Computed values

[PET-OMat-S (machine-learned potential)] Al₂AgBa (space group R3̄m, no. 166) (remark: without LO-TO splitting): highest Γ-point phonon frequency = 256 cm⁻¹
[PET-OMAD-S (machine-learned potential)] AuSc (space group Pm3̄m, no. 221) (remark: without LO-TO splitting): highest Γ-point phonon frequency = 150 cm⁻¹
[MACE-MPA-0 (machine-learned potential)] MgGeS₃ (space group C2/c, no. 15) (remark: without LO-TO splitting): highest Γ-point phonon frequency = 374 cm⁻¹
[rev-vdW-DF2] β-indium monoselenide, under 0.5 GPa pressure (remark: without LO-TO splitting): highest Γ-point phonon frequency = 221 cm⁻¹ [observed: InSe (P63/mmc) at ambient pressure: highest zone-centre phonon 227 cm⁻¹ (micro-Raman at room temperature)]
[HSE06] MgLa3N (space group Pmmm) (remark: without LO-TO splitting): highest Γ-point phonon frequency = 302 cm⁻¹
[r²SCAN+D3(BJ)] C₄H₂N₂O₄ (space group P2₁/c, no. 14), under 4.5 GPa pressure (remark: without LO-TO splitting): highest Γ-point phonon frequency = 3220 cm⁻¹
[PET-MAD-S 1.6 (machine-learned potential)] NaSr3Pd (space group I4mm) (remark: without LO-TO splitting): highest Γ-point phonon frequency = 150 cm⁻¹
[PET-OMat-S (machine-learned potential)] Al₂STe₂ (space group Imm2, no. 44) (remark: without LO-TO splitting): highest Γ-point phonon frequency = 457 cm⁻¹
[PET-OMat-S (machine-learned potential)] InNiY (space group P6₃/mmc, no. 194) (remark: without LO-TO splitting): highest Γ-point phonon frequency = 189 cm⁻¹
[PET-OMat-S (machine-learned potential)] Al₄AuSc₂Ge₂ (space group I4/mmm, no. 139) (remark: without LO-TO splitting): highest Γ-point phonon frequency = 306 cm⁻¹
[HSE06] V3CuN (space group Pm-3m) (remark: without LO-TO splitting): highest Γ-point phonon frequency = 787 cm⁻¹
[r²SCAN+rVV10] Pb2SSe (space group R3m) (remark: without LO-TO splitting): highest Γ-point phonon frequency = 205 cm⁻¹